First-principles data

Q: What does DD-r2SCANH give for La4Ti3O12 in No. 148?
A: The calculated widest gap in the density of states around EF is 5.021 eV and the calculated occupied-unoccupied gap is 5.021 eV.
Experimentally, it has a band gap of 3.9 eV (powder, diffuse reflectance).

Q: What does OFR2 give for NiAg2Cu5 in No. 8?
A: The density of states within about 0.4 eV of the Fermi energy is 0.489 states/eV per atom.